Ni2PbGa2 [P63/mmc], on the lattice of Pt2PbGa2 by vdW-DF3-opt1 -> density of states within about 0.2 eV of the Fermi energy 0.529 states/eV per atom
InGa₄P₂As₃ [Imm2] by GLLB-SC -> direction-averaged hole mass m_h (harmonic mean) 0.344 m_0
InBi [P4/nmm], under uniaxial strain of +1% in the [110] direction by r2SCAN meta-GGA (remark: doubtful: the k-mesh, or the interpolation on it, may be too coarse) -> density of states within about 0.2 eV of the Fermi energy 0.234 states/eV per atom, Fermi-surface average of v_F 6.116 10⁵ m/s
CrPt6Cu [Fm-3m], at 6 GPa by DFT (PBEsol) -> calculated E_g 0.00 eV
BaAl₂HfO₆ [P2₁/c], pressurized to 2.5 GPa by HSE06 hybrid DFT -> calculated E_g (direct) 5.544 eV
MgPdPtGe₂ [I-4m2] by HSE06 hybrid DFT -> calculated E_g 0.00 eV
Ca₂RuIrO₆ [C2/m] by vdW-DF-cx (remark: doubtful) -> ΔE_f -2.03 eV/atom
Rh5CoAl6 [Cmmm] by SevenNet-l3i5 (machine-learned potential) -> ΔE_f -1.03 eV/atom
Sr2PI [R-3m] by mBJ -> calculated E_g 2.38 eV
Ti₄VIn₃ [I4/mmm], under uniaxial strain of +3% in the [100] direction by PET-OMAD-S (machine-learned potential) -> uniaxial stress σ (positive in tension) 1.332 GPa
PbHgZnTe₃ [I4mm] by r2SCAN meta-GGA -> average volume per atom 29.1 Å3/atom
AlN [Fm-3m], under uniaxial strain of +1.5% in the [001] direction by HSE06+BSE -> refractive index at 589 nm including excitonic effects 2.373 [lab value: unstrained AlN (P63mc): refractive index = 2.1]
Cd₄HgSe₂Te₃ [R3m] by PET-OMAD-S (machine-learned potential) (remark: without LO-TO splitting) -> highest Γ-point phonon frequency 183 cm⁻¹
TaWZrS₆ [Cm] by BEEF-vdW (remark: doubtful: it includes the strain energy of another functional's geometry) -> ΔE_f -1.06 eV/atom
NbAg2 [Immm] by HSE06 hybrid DFT -> density of states within about 0.2 eV of the Fermi energy 0.294 states/eV per atom
Ba₂LuRuO₆ [Fm-3m] by HSE06 hybrid DFT -> net spin moment 0.30 μB/atom
C₂N₂Se [Cmce], pressurized to 2 GPa by r²SCAN+rVV10 -> calculated E_g 3.59 eV
Pt₃Ni₄Cu [I4/mmm] by rVV10 -> calculated E_g 0.00 eV
MnFe₂Pt₂Co₅ [P4/mmm] by MACE-MPA-0 (machine-learned potential) -> average volume per atom 12.4 Å3/atom
Mn2GeAl [P4/mmm] by HSE06 hybrid DFT -> net spin moment 1.52 μB/atom
Xe [P63/mmc] by r²SCAN+rVV10 -> average volume per atom 57.3 Å3/atom
Mg₃Pt₃Zn₂ [Immm] by SevenNet-0 (machine-learned potential) -> average volume per atom 15.6 Å3/atom
FePt4Ni2Pd [Pm] by SevenNet-0 (machine-learned potential) -> average volume per atom 13.9 Å3/atom
Co₂Ni₃Pt₅Cu₆ [P1], P1 ordering, 62% unlike pairs by BEEF-vdW (remark: doubtful: it includes the strain energy of another functional's geometry) -> total energy with respect to the P1 configuration with 59% unlike-atom pairs 3.107 meV/atom
In₃GaAs₄ [Amm2] by HSE06 hybrid DFT -> calculated E_g 0.61 eV [lab value: In0.75Ga0.25As (alloy, F-43m): band gap = 0.57 eV (12 K, band-to-band photoluminescence peak)]
CsAgAu2Se2 [C2/m], C2/m order with 33% unlike pairs by r2SCAN meta-GGA -> ΔE_f -0.54 eV/atom
Rh₅Pt [Cmmm] by r2SCAN meta-GGA -> density of states within about 0.2 eV of the Fermi energy 1.382 states/eV per atom, G_VRH 151.1 GPa, Hill-averaged Young's modulus 384.3 GPa, ν_H 0.272, longitudinal acoustic velocity (polycrystalline average) 5.857 km s⁻¹, transverse elastic wave velocity in the polycrystal 3.279 km s⁻¹
PtAl₄Si [P4/mmm] by r²SCAN+SOC -> average volume per atom 17.4 Å3/atom
Pt₃AlNi₄ [Pmm2] by DFT (PBEsol) -> volumetric mass density 13.91 g cm⁻³, mean nearest-neighbour distance 2.513 Å, a-axis lattice constant 2.679 Å, length of lattice vector b 3.509 Å, unit cell dimension c 10.76 Å, average distance from the Al site to its 12 nearest neighbors 2.637 Å
Sc₃CoPt₂ [P4/mmm], ε_biax = -1.5% in the (001) plane by OFR2 -> calculated E_g 0.00 eV
Nb₅Se₄ [I4/m], ε_biax = +3% in the (110) plane by WC -> density of states within about 0.2 eV of the Fermi energy 0.568 states/eV per atom
HfSi₃C₄ [P-43m], Imm2 ordering, 50% unlike pairs by DFT (PBEsol) -> static k value 14.3